In experiments on unstrained V3Au (Pm-3m), the volume is 15.57 Å³/atom (diffraction). We ran CHGNet 0.3.0 (machine-learned potential) on A15 V3Au (Pm-3n) (-1% uniaxial strain along [001]) and found that its mean atomic volume is 14 Å3/atom.